Calculated properties

| formula | symmetry | system | method | remark | result | lab value |
|---|---|---|---|---|---|---|
| B20 MnGe | - | - | DFT (PBEsol) | - | electronic DOS in a window of about ±0.2 eV centered on the Fermi energy 0.683 states/eV per atom; spin polarization around the Fermi energy 9.31 %; largest atomic spin magnetic moment 1.980 μ_B | ordered moment = 1.83 μB (B20 cubic, for Mn, 10 K, neutron powder diffraction) |
| orthorhombic VTe3 | Cmcm | at p = 1 GPa | MS-B86bl | - | electronic DOS in a window of about ±0.2 eV centered on the Fermi energy 0.473 states/eV per atom | - |
| Ba2Li6In | P-3m1 | - | r2SCAN+D3(BJ)-ATM | doubtful: the k-mesh, or the interpolation on it, may be too coarse | electronic DOS in a window of about ±0.2 eV centered on the Fermi energy 0.559 states/eV per atom | - |
| cubic Fe7Rh | Fm-3m | - | HSE06 hybrid DFT | - | electronic DOS in a window of about ±0.2 eV centered on the Fermi energy 0.442 states/eV per atom; spin polarization around the Fermi energy -61.95 %; largest atomic spin magnetic moment 3.271 μ_B | - |